* MgCdPb2O4 [P4mm, No. 99]: r2SCAN+rVV10 volume 15.9 Å3/atom
* Y2CdO4 [I4/mmm], at 4 GPa: DFT-PBEsol volume 13.1 Å3/atom
* SnGeTe4 [Cmc2_1, No. 36], +1.5% (010) biaxial strain: rev-vdW-DF2 volume 31.3 Å3/atom
* Sn2Si5Ge7 [Imm2, No. 44], Imm2 atomic arrangement with 48% mixed pairs: PET-OMAD-S (machine-learned potential) volume 23.0 Å3/atom
* ScInGaN3 [P3m1], -1.6% biaxial strain in the (10-10) plane: SCAN volume 10.9 Å3/atom
* Cu [Fm-3m]: SevenNet-l3i5 (machine-learned potential) volume 11.8 Å3/atom [experiment: volume 11.81 Å³/atom (diffraction)]
* In2GaP3 [P3m1]: GFN1-xTB (tight binding) volume 24.9 Å3/atom
* Ni2AuInBi [P3m1]: DFT-PBEsol volume 17.7 Å3/atom
* Al2SeS [R3m]: PET-OMat-S+D3(BJ) (machine-learned potential) volume 22.9 Å3/atom
* Ga2AlAs3 [P63mc]: PET-MAD-S 1.6 (machine-learned potential) volume 22.9 Å3/atom
* Ag3Cu2NiSn2 [Amm2, No. 38], -0.75% (010) biaxial strain: DFT-PBEsol volume 15.8 Å3/atom
* BaMoS4 [I4_1/a, No. 88]: DFT-PBEsol volume 27.2 Å3/atom
* LuGaYN3 [Imm2]: PET-OMAD-S (machine-learned potential) volume 12.3 Å3/atom
* cubic CaZrO3 [Pm-3m, No. 221]: WC volume 13.8 Å3/atom [experiment: volume 12.99 Å³/atom (diffraction)]
* WMoO2S2 [P-6m2, No. 187], under 4 GPa: PBE+D3(BJ) volume 13.6 Å3/atom
* HfTiO4 [I-4m2, No. 119], +2% uniaxial deformation along [001]: DFT-PBEsol volume 12.7 Å3/atom